{"formula": "monoclinic TaNb7C8", "sg": "No. 10", "xc": "PBEsol", "E_f [eV per atom]": -0.65}
{"formula": "TiSiO4", "sg": "P-3m1", "xc": "LDA", "hole conductivity effective mass (directional harmonic mean) [mₑ]": 1.106}
{"formula": "Cd3ZnS4", "sg": "P-43m", "case": "+1.5% shear strain between [001] and [110]", "xc": "LAK", "calculated band gap [eV]": 2.17}
{"formula": "monoclinic GdGa3O6", "sg": "No. 8", "case": "same cell size and shape as InGa3O6", "xc": "PBEsol", "me* [mₑ]": 0.28}
{"formula": "orthorhombic GeSi7", "sg": "No. 25", "case": "shear strain of +4.5% between the [100] and [010] directions", "xc": "GFN1-xTB (tight binding)", "remark": "doubtful: the gap is so narrow that the bands may be inverted", "hole conductivity effective mass (directional harmonic mean) [mₑ]": 0.274}
{"formula": "tetragonal GeSiS4", "sg": "No. 82", "case": "biaxially strained by +1% in the (001) plane", "xc": "PBEsol", "mean atomic volume [Å3/atom]": 22.7}
{"formula": "In3Ga2P4As", "sg": "R3m", "xc": "LDA", "me* [mₑ]": 0.06}
{"formula": "trigonal SnReSe4", "sg": "No. 164", "case": "at a pressure of 0.5 GPa", "xc": "rev-vdW-DF2", "N(E) within ~0.2 eV of EF [states/eV per atom]": 0.463, "spin polarization ratio near the Fermi energy [%]": 51.20, "maximum atom-resolved spin moment [Bohr magnetons]": 0.868}
{"formula": "Pb3Sn", "sg": "R3m", "xc": "PBE", "remark": "without LO-TO splitting", "ω_max(Γ) [cm⁻¹]": 133}
{"formula": "tetragonal RuIn3", "sg": "No. 136", "xc": "rVV10", "remark": "doubtful: it includes the strain energy of another functional's geometry", "E_f [eV per atom]": -0.10}
{"formula": "rhombohedral InGaAl3As5", "sg": "No. 160", "xc": "r2SCAN", "hole conductivity effective mass (directional harmonic mean) [mₑ]": 0.213}
{"formula": "Ba2YCu3O8", "sg": "P4/mmm", "case": "at 2 GPa", "xc": "r2SCAN", "mean atomic volume [Å3/atom]": 12.2}
{"formula": "LiAlPb2O6", "sg": "P4/mmm", "xc": "PBE", "remark": "doubtful", "N(E) within ~0.2 eV of EF [states/eV per atom]": 0.185}
{"formula": "LaScB2O6", "sg": "R-3", "xc": "vdW-DF-C09", "remark": "doubtful", "hole conductivity effective mass (directional harmonic mean) [mₑ]": 1.792}
{"formula": "hexagonal Cu4Ga2O7", "sg": "No. 194", "xc": "r2SCAN", "net magnetic moment μ [μB per atom]": 0.31}
{"formula": "rhombohedral Ba2Ca3Fe3Al6", "sg": "No. 160", "xc": "PBE", "mean atomic volume [Å3/atom]": 23.2}
{"formula": "Pb2TiZrO6", "sg": "Fm-3m", "xc": "PBE", "remark": "without LO-TO splitting", "ω_max(Γ) [cm⁻¹]": 789}
{"formula": "CuAu-type PtNi", "case": "at a pressure of 8 GPa", "xc": "AM05", "wavenumber of the lowest-lying optical phonon at the Brillouin zone centre (negative if imaginary) [cm⁻¹]": 199.7}
{"formula": "rhombohedral CrMoN2", "sg": "No. 166", "xc": "PBEsol", "remark": "not the ground state", "net magnetic moment μ [μB per atom]": 0.70}
{"formula": "MnPS3", "sg": "C2/m", "xc": "rSCAN", "calculated band gap [eV]": 1.91, "experiment": "band gap 3.0 eV"}
{"formula": "orthorhombic RuNiGe2", "sg": "No. 31", "xc": "MACE-MPA-0 (machine-learned potential)", "mean atomic volume [Å3/atom]": 14.5}
{"formula": "cubic Cs2YAgF6", "sg": "No. 225", "case": "+4.5% biaxial strain in (110), no Poisson relaxation", "xc": "PBE", "mean nearest-neighbour distance [angstrom]": 2.470, "d_min(Ag–first shell) [angstrom]": 2.593, "longest Ag–neighbour distance in the first coordination sphere [angstrom]": 2.703}
{"formula": "monoclinic lithium metaborate", "case": "biaxially strained by -0.5% in the (001) plane", "xc": "HSE06@PBE", "calculated Eg (direct) [eV]": 7.472, "experiment": "unstrained LiBO2 (P21/c): optical gap 7.56 eV (vacuum-UV transmission cutoff)"}
{"formula": "Ba2SbNbO6", "sg": "Amm2", "xc": "PBE", "E_f [eV per atom]": -2.43}